Compound, Symmetry, Case, Method, net spin moment [μB per atom], expt.
tetragonal PdCo₅, P4/mmm, "(110)-oriented surface, 5.4 Å film", AM05, 1.5, -
rhombohedral Ni₃PtCo, R3m, "(112̄0)-oriented surface, 3.9 Å film", HSE06, 1.1, -
monoclinic Ti₂MnS₄, C2/m, -, vdW-DF-cx, 0.5, -
trigonal VMnCsCl₆, P312, "(112̄0)-oriented surface, 9.5 Å film", HSE06, 0.8, -
Ta2MnFe, Fm-3m, -, LDA (VWN), 0.2, -
tetragonal Al₃FeMn₂, P4/mmm, "(101)-oriented surface, 5.4 Å film", r²SCAN, 1.5, -
Mg4Ce2PtCu, Amm2, -, PBEsol+SOC, 0.2, -
monoclinic Al₆PtCo, Cm, -, LDA, 0.1, -
full-Heusler SnPd₂Mn, -, -, HSE06, 1.1, saturation moment per atom 1.058 μB (saturation magnetisation)
KMnF3, -, "(100) film, about 9 Å thick, with Br for the outermost F", PBEsol, 1.0, -
trigonal NiMn₂O₈, P3̄, "nanosheet, 2 layers", LDA+U, 0.2, -
rhombohedral CrCuS₂, R3m, "(112̄0)-oriented surface, 6.9 Å film", r²SCAN, 0.8, -